{"formula": "ScGa5(BO3)6", "sg": "P-3", "case": "(10-14) surface", "xc": "r²SCAN", "E_surf [J m⁻²]": 0.87}
{"formula": "rhombohedral WLaN3", "experiment": "band gap = 1.2 eV (powder)", "xc": "HSE", "computed VBM–CBM gap [eV]": 2.03}
{"formula": "sodium-doped SnSe (10^19.6 cm⁻³) codoped with lead (10^20 cm⁻³) and grown at T = 550 °C with anion share 1", "xc": "VASP (PBEsol)", "log10 of the hole concentration in cm⁻³": 20.25, "log₁₀ of the charge carried by compensating defects in e per cm³": 14.2, "base-10 logarithm of the equilibrium solubility in cm⁻³": 20.70, "supersaturation expressed as a chemical potential difference [eV]": -0.252}
{"formula": "GaN doped with arsenic", "xc": "VASP (PBE)", "trap energy ET − EV [eV]": 0.1627, "hole-capture barrier energy [eV]": 0.00124, "DLTS T_max [K]": 79.6, "radiative electron capture coefficient [10⁻¹³ cm³/s]": 9.68}
{"formula": "Hg3Te2Br2", "sg": "I2_13, No. 199", "xc": "r2SCAN+rVV10", "heat of formation [eV per atom]": -0.41}
{"formula": "Ca2Sc3CO4", "sg": "I4/mmm", "case": "(001) surface", "xc": "r²SCAN", "E_surf [J m⁻²]": 0.48}
{"formula": "Pb2CdP2O8", "sg": "C2/c, No. 15", "xc": "r2SCAN+rVV10", "hole effective mass in the lightest direction [m0]": 3.20, "mh* along the heaviest direction [m0]": 4.49, "hole DOS mass [m0]": 8.15, "VB1–VB2 splitting at the VBM [eV]": 0.14, "minimum splitting between the top two valence bands near the VBM [eV]": 0.04, "splitting between the spin-up and spin-down valence band maxima [eV]": 0.00}
{"formula": "intermetallic HfZrBi", "sg": "P4/nmm, No. 129", "xc": "r2SCAN+rVV10", "heat of formation [eV per atom]": -0.16}